First-principles data

cubic Be2Ge (Fm-3m) / SevenNet-0 (machine-learned potential) / compression modulus 89 GPa
MnRhCoAl (F-43m) / r²SCAN+rVV10 / V/N 12.5 Å³/atom
monoclinic zirconium dioxide / r²SCAN / V/N 11.8 Å³/atom [measured: volume = 11.88 Å³/atom (diffraction)]
Fe2CrCSn (P4/mmm) / MGGAC / N(E) within ~0.2 eV of EF 0.697 states/eV per atom / spin polarization ratio near the Fermi energy -44.76 % / largest local magnetic moment (spin contribution) 2.143 Bohr magnetons
tetragonal MnNaAs2 (I4/mmm), P = 1.5 GPa / HSE06 / largest local magnetic moment (spin contribution) 3.684 Bohr magnetons
rhombohedral ScTi2N (R-3m) / optB88-vdW / N(E) within ~0.2 eV of EF 1.183 states/eV per atom / mean carrier speed at the Fermi energy 1.764 10⁵ m/s
tetragonal InAlCuAgSe4 (I-4) / MACE-MPA-0 (machine-learned potential) / V/N 25.4 Å³/atom
Ir3CuAl4 (P4/mmm) / WC / N(E) within ~0.4 eV of EF 0.223 states/eV per atom
hexagonal SnCu3 (P6_3/mmc) / r²SCAN / unit-cell edge length a 5.529 Å / c 4.257 Å / mass density 9.117 g/cc / average nearest-neighbor distance ⟨dNN⟩ 2.613 Å [measured: SnCu3 (orthorhombic Cu3Ti type, Pmmn): density = 8.9 g/cm³]
orthorhombic SnBi2Cu2O4SeS (Cmcm) / r²SCAN / calculated band-gap energy 0.00 eV
monoclinic ZrSeTe (C2/m) / r²SCAN+D3(BJ) / ΔHf -1.32 eV atom⁻¹
CoPd (R-3m), at 6 GPa / LDA / orbital magnetic moment of the most magnetic element 0.111 Bohr magnetons
rhombohedral Al6O (R-3m), fixed Ga6O cell / MACE-MPA-0 (machine-learned potential) (remark: without LO-TO splitting) / highest optical phonon frequency at Γ 620 cm-1
monoclinic cobalt(III) bromide (CoBr3) (C2/m) / LDA / compression modulus 32 GPa
tetragonal Pd8Mo (I4/mmm), +1.5% (001) biaxial strain / r²SCAN / V/N 15.0 Å³/atom
tetragonal CuAgPb2S2F2 (P-4m2) / rSCAN / harmonic mean of the directional hole effective masses 0.941 m_e
orthorhombic MnCd2PN4 (Amm2), fixed Zn2MnPN4 cell / r²SCAN-L / net spin moment 0.00 Bohr magnetons per atom
trigonal Pt2TiS6 (P-31m) / LDA / electron effective mass 1.36 m_e
Al2B3N3As2 (R3m) / rev-vdW-DF2 / V/N 11.1 Å³/atom
AgAu3In4O8 (R-3m) / PBEsol / V/N 14.6 Å³/atom
orthorhombic PbBF5 (Pmn2_1), fixed BaBF5 cell / r²SCAN / energy at which optical absorption first reaches 10 per micrometre 6.059 eV / R at 589 nm 5.499 % / real refractive index (589 nm) 1.613 / 589 nm extinction coefficient 0.000 / real refractive index (193 nm) 2.105 / 193 nm extinction coefficient 0.760
trigonal W2SnO8 (P-3m1) / HSEsol / calculated min. direct gap 5.650 eV
cubic WSi (P2_13) / TPSS / N(E) within ~0.2 eV of EF 0.580 states/eV per atom
orthorhombic lead bromochloride (PbBrCl) (Cmmm) / PBEsol / calculated min. direct gap 2.722 eV
1T-HfTe2 (P-3m1) / r²SCAN+D3(BJ) / unit-cell edge length a 3.967 Å / c 6.758 Å / mass density 7.819 g/cc / average nearest-neighbor distance ⟨dNN⟩ 2.878 Å / shortest Te–neighbor distance in the first coordination shell 2.878 Å / first-shell Te bond distance (max.) 2.878 Å [measured: a = 3.949, c = 6.651 Å (octahedral coordination)]
hexagonal ZnMg2BN3 (P6_3/mmc), -0.75% (0001) biaxial strain / DD-PBE0 / calculated min. direct gap 2.457 eV
tetragonal CoGdGe3 (I4mm), fixed LaCoGe3 cell / PBEsol / N(E) within ~0.2 eV of EF 0.421 states/eV per atom / spin polarization ratio near the Fermi energy -17.04 % / largest local magnetic moment (spin contribution) 6.925 Bohr magnetons
Ag3P11 (Cm), +2% biaxial strain in the (100) plane / HSE06 / calculated band-gap energy 1.59 eV
tetragonal NiFeMnB (I-4) / PBE / V/N 9.4 Å³/atom
cubic BiPu4Sb3 (Pm-3m) / PBEsol / elastic constant C44 13.47 GPa / largest local magnetic moment (spin contribution) 4.871 Bohr magnetons / ν_VRH 0.282 / longitudinal sound velocity vl (polycrystalline) 3.076 km s⁻¹ / polycrystalline transverse sound velocity 1.696 km s⁻¹ / elastic Debye temperature θD 181.7 K
tetragonal magnesium metaborate (MgB2O4) (I4/m) / PBEsol / elastic constant C33 438.2 GPa / elastic constant C44 30.01 GPa / ν_VRH 0.128 / longitudinal sound velocity vl (polycrystalline) 7.042 km s⁻¹ / polycrystalline transverse sound velocity 4.600 km s⁻¹ / elastic Debye temperature θD 709.8 K
rhombohedral SbGaF6 (R-3) / PBEsol / calculated min. direct gap 3.804 eV